{"compound": "RuPd₃", "space_group": "Pm3̄m, No. 221", "method": "r2SCAN+SOC", "DOS within ~0.2 eV of EF [states/eV per atom]": 1.449}
{"compound": "V5RuFe4", "space_group": "P4/mmm", "method": "PBEsol+SOC", "DOS within ~0.2 eV of EF [states/eV per atom]": 1.288, "maximum local spin moment [Bohr magnetons]": 1.109, "magnitude of the largest atomic orbital magnetic moment [Bohr magnetons]": 0.017}
{"compound": "Nb₂S₃Te", "system": "ultrathin sheet, uniaxial ε = -1.6% along the shortest lattice translation", "method": "DFT-LDA", "DOS within ~0.2 eV of EF [states/eV per atom]": 0.789, "strain energy per atom [meV per atom]": 1.741, "uniaxial stress (tension positive) [N/m]": -1.209}
{"compound": "La₂YSbP", "space_group": "Pmc2₁, No. 26", "method": "GGA-PBEsol", "DOS within ~0.2 eV of EF [states/eV per atom]": 0.891}
{"compound": "ScIr2Ga4", "space_group": "R-3m", "method": "r2SCAN+rVV10", "DOS within ~0.2 eV of EF [states/eV per atom]": 0.409}
{"compound": "Cu₃AuAg₆", "space_group": "C2, No. 5", "method": "mBEEF", "DOS within ~0.2 eV of EF [states/eV per atom]": 0.260}
{"compound": "CsCl-type CoGa", "system": "+0.75% (111) biaxial strain", "method": "WC", "DOS within ~0.2 eV of EF [states/eV per atom]": 0.722, "⟨vF⟩ [10⁵ m/s]": 2.602}
{"compound": "Pd₇Al₃", "space_group": "C2/m, No. 12", "system": "-2.4% (010) biaxial strain", "method": "vdW-DF3-opt2", "DOS within ~0.2 eV of EF [states/eV per atom]": 0.306}
{"compound": "NbSn₂S₆", "space_group": "C2/m, No. 12", "system": "uniaxial ε_[001] = +3%, ε⊥ = 0", "method": "HSE06+D3(BJ)", "DOS within ~0.2 eV of EF [states/eV per atom]": 0.110}
{"compound": "Sc4BiSe3", "space_group": "Pmmm", "system": "-1.2% uniaxial strain along [010]", "method": "LAK", "DOS within ~0.2 eV of EF [states/eV per atom]": 0.552}
{"compound": "Ba₂AlO₄", "space_group": "I4/mmm, No. 139", "method": "GGA-PBEsol", "DOS within ~0.2 eV of EF [states/eV per atom]": 1.008, "G_VRH [GPa]": 43.77, "VRH-averaged elastic modulus E [GPa]": 114.5, "single-crystal elastic constant C11 [GPa]": 160.0, "single-crystal elastic constant C12 [GPa]": 71.23, "single-crystal elastic constant C13 [GPa]": 69.00}
{"compound": "Y2BiN2", "space_group": "I4/mmm", "method": "revTPSS", "DOS within ~0.2 eV of EF [states/eV per atom]": 0.903}
{"compound": "HfWZr₂C₄", "space_group": "R3̄m, No. 166", "method": "r²SCAN", "DOS within ~0.2 eV of EF [states/eV per atom]": 0.208}
{"compound": "Ti₂Mo₂AgCu₃", "space_group": "P4mm, No. 99", "method": "SCAN", "DOS within ~0.2 eV of EF [states/eV per atom]": 0.986}
{"compound": "Ti₄TaC₅", "space_group": "I4/m, No. 87", "method": "HSEsol+SOC", "DOS within ~0.2 eV of EF [states/eV per atom]": 0.156}
{"compound": "MoFe₂Pt₃", "space_group": "P4/mmm, No. 123", "system": "-2.4% (001) biaxial strain", "method": "BLYP", "DOS within ~0.2 eV of EF [states/eV per atom]": 0.705, "near-EF spin polarization [%]": -5.65, "maximum local spin moment [Bohr magnetons]": 2.799}
{"compound": "TaTiCo2", "space_group": "P4/mmm", "system": "-1.5% uniaxial strain along [001]", "method": "GGA-PBEsol", "DOS within ~0.2 eV of EF [states/eV per atom]": 1.364, "⟨vF⟩ [10⁵ m/s]": 3.133, "strain energy per atom [meV per atom]": 0.551, "uniaxial tensile stress (negative in compression) [GPa]": -0.804}
{"compound": "Hf₄Fe₃Ir", "space_group": "P4/mmm, No. 123", "method": "HSE", "DOS within ~0.2 eV of EF [states/eV per atom]": 0.472, "maximum local spin moment [Bohr magnetons]": 2.676}
{"compound": "Ti₅In₄Al", "space_group": "P4/mmm, No. 123", "method": "GGA-PBEsol", "DOS within ~0.2 eV of EF [states/eV per atom]": 0.882}
{"compound": "La₂Au₄Zn₂AlGa", "space_group": "C222, No. 21", "system": "+3.6% shear deformation between [100] and [010]", "method": "r2SCAN+SOC", "remark": "doubtful: the k-mesh, or the interpolation on it, may be too coarse", "DOS within ~0.2 eV of EF [states/eV per atom]": 0.595}
{"compound": "Ni₃B₂", "space_group": "Imma, No. 74", "method": "SG4", "DOS within ~0.2 eV of EF [states/eV per atom]": 0.341}
{"compound": "ReF₆", "space_group": "R3̄, No. 148", "method": "rVV10", "DOS within ~0.2 eV of EF [states/eV per atom]": 1.029, "near-EF spin polarization [%]": 99.94, "maximum local spin moment [Bohr magnetons]": 0.543}
{"compound": "BaMn2As2", "space_group": "I4/mmm", "system": "+2% biaxial strain in the (100) plane", "method": "GGA-PBEsol", "DOS within ~0.2 eV of EF [states/eV per atom]": 0.190, "maximum local spin moment [Bohr magnetons]": 3.273, "strain energy per atom [meV per atom]": 5.638, "mean in-plane normal stress in the tension-positive convention [GPa]": 2.187, "experimental value": "unstrained BaMn2As2 (ThCr2Si2 type, I4/mmm): ordered moment 3.9 μB (for Mn)"}
{"compound": "Ta₄ZnSnC₂", "space_group": "P6̄m2, No. 187", "method": "vdW-DF", "DOS within ~0.2 eV of EF [states/eV per atom]": 0.513}